{"formula": "InPdAu₂", "sg": "I4/mmm", "xc": "GGA-PBEsol", "wavenumber of the lowest-lying optical phonon at the Brillouin zone centre (negative if imaginary) [cm-1]": 59.46}
{"formula": "NaCl-type yttrium monoselenide", "xc": "LDA", "near-Fermi-level density of states (DOS, window half-width ≈ 0.2 eV) [states/eV per atom]": 0.519, "average electron speed at the Fermi level [10⁵ m/s]": 8.133, "Voigt–Reuss–Hill shear modulus [GPa]": 37.75, "VRH-averaged elastic modulus E [GPa]": 99.83, "single-crystal elastic constant C11 [GPa]": 239.8, "single-crystal elastic constant C12 [GPa]": 20.47}
{"formula": "Sn₂HfO₆", "sg": "P3̄1m", "xc": "r²SCAN", "crystallographic density Dx [g/cm^3]": 7.835, "⟨dNN⟩ [angstrom]": 2.074, "lattice parameter a [angstrom]": 5.257, "unit-cell edge length c [angstrom]": 4.534, "average Hf-site bond length (6 nearest neighbors) [angstrom]": 2.103}
{"formula": "Cd3ZnSeTe3", "sg": "P3m1", "xc": "r²SCAN", "single-crystal elastic constant C13 [GPa]": 29.50, "single-crystal elastic constant C33 [GPa]": 82.07, "single-crystal elastic constant C44 [GPa]": 13.45, "VRH Poisson's ratio": 0.339, "polycrystalline longitudinal elastic wave velocity vl [km/s]": 3.423, "transverse elastic wave velocity in the polycrystal [km/s]": 1.688}
{"formula": "ZnCd₃Mg₂S₆", "sg": "P2/m", "case": "under uniaxial strain of -2% in the [001] direction", "xc": "r²SCAN", "longest Cd–neighbour distance in the first coordination sphere [angstrom]": 2.714, "average strain perpendicular to the loading direction [%]": 0.354}
{"formula": "Co₆Ti₄ScMg", "sg": "I4/mmm", "case": "at a pressure of 15 GPa", "xc": "optB88-vdW", "near-Fermi-level density of states (DOS, window half-width ≈ 0.4 eV) [states/eV per atom]": 0.882, "highest spin magnetic moment among all atomic sites [Bohr magnetons]": 0.000}
{"formula": "Ba2Cu2Cr2TeS5", "sg": "Pm", "xc": "WC", "highest spin magnetic moment among all atomic sites [Bohr magnetons]": 3.203}
{"formula": "C₂₈H₂₀F₄N₆", "sg": "P2₁/m", "xc": "rVV10", "wavenumber of the lowest-lying optical phonon at the Brillouin zone centre (negative if imaginary) [cm-1]": 22.48}
{"formula": "CdPb₅S₃Te₃", "sg": "P3m1", "xc": "GGA-PBEsol", "remark": "doubtful: the gap is so narrow that the bands may be inverted", "conduction-band effective mass [m0]": 0.18}
{"formula": "In₃Zn₂Y₃", "sg": "P6̄2m", "xc": "GGA-PBEsol", "crystallographic density Dx [g/cm^3]": 6.666, "⟨dNN⟩ [angstrom]": 2.912, "lattice parameter a [angstrom]": 7.437, "unit-cell edge length c [angstrom]": 3.858, "average Zn-site bond length (9 nearest neighbors) [angstrom]": 2.943}
{"formula": "C₆H₄F₈N₂O₆", "sg": "P1̄", "xc": "r²SCAN+D3(BJ)", "volume per atom [Å3/atom]": 10.5, "experimental value": "volume = 11.69 Å³/atom (293 K, diffraction)"}
{"formula": "GaPd₆Ba₂As", "sg": "R3̄m", "case": "under uniaxial strain of -1% in the [0001] direction", "xc": "OFR2", "remark": "doubtful: the average over energy may be far from the value at the Fermi level itself, and can even change the other way", "near-Fermi-level density of states (DOS, window half-width ≈ 0.2 eV) [states/eV per atom]": 0.315}
{"formula": "SnLa₄TeSe₂", "sg": "I4/mmm", "xc": "SevenNet-0 (machine-learned potential)", "volume per atom [Å3/atom]": 31.9}
{"formula": "BGa₃Al₃Sb₇", "sg": "R3m", "xc": "vdW-DF2", "remark": "doubtful: it includes the strain energy of another functional's geometry", "ΔHf [eV atom⁻¹]": -0.04}
{"formula": "Zn₂Hg₂MgSe₅", "sg": "R3m", "xc": "PET-OMat-S (machine-learned potential)", "K0 [GPa]": 47}
{"formula": "Ba2IrCuO6", "sg": "Fm-3m", "xc": "GGA-PBEsol", "crystallographic density Dx [g/cm^3]": 7.993, "⟨dNN⟩ [angstrom]": 2.130, "lattice parameter a [angstrom]": 8.044}
{"formula": "RbMnS2", "sg": "I-4m2", "xc": "LDA", "remark": "not the ground state; doubtful", "volume per atom [Å3/atom]": 20.7}
{"formula": "AgH2OCl", "sg": "Pmma", "case": "-2% biaxial strain in the (001) plane", "xc": "r²SCAN", "median optical transition energy [eV]": 9.276, "strain energy per atom [meV atom⁻¹]": 1.241, "mean in-plane normal stress in the tension-positive convention [GPa]": -0.604}
{"formula": "NiPt₄Fe₅", "sg": "Pmmm", "xc": "GGA-PBEsol", "volume per atom [Å3/atom]": 13.0}
{"formula": "Hg₂PdTi", "sg": "P4/mmm", "xc": "r²SCAN", "remark": "not the ground state; doubtful", "average electron speed at the Fermi level [10⁵ m/s]": 3.964}
{"formula": "ordered In₀.₅Ga₀.₅N", "sg": "P3̄m1", "xc": "RPA@r²SCAN", "remark": "doubtful: it includes the strain energy of another functional's geometry", "ΔHf [eV atom⁻¹]": -0.05}
{"formula": "ordered Cd₀.₃₇₅Zn₀.₆₂₅Te", "sg": "R3m", "xc": "HSE06", "calculated band gap [eV]": 1.67}
{"formula": "Ni₅Au₆", "sg": "Immm", "xc": "PBEsol+DMFT", "highest long-lived on-site d-electron moment in the paramagnetic (PM) phase [Bohr magnetons]": 0.512, "maximum equal-time d-shell moment [Bohr magnetons]": 1.020, "quasiparticle mass renormalization": 2.791}
{"formula": "Mo₂Zr₄C₃", "sg": "P3m1", "xc": "HSE06", "calculated band gap [eV]": 0.00}